First-principles data

With r²SCAN, we obtain for Cu$_{2}$MgY$_{2}$ (Immm) a V/N of 21.4 Å^3/atom. In experiments on Cu2MgY2 (P4/mbm), the volume is 21.76 Å³/atom (diffraction).
Calculations on Ga$_{3}$Fe$_{2}$Ti$_{3}$ (P$\bar{6}$2m) with r²SCAN yield a V/N of 14.7 Å^3/atom.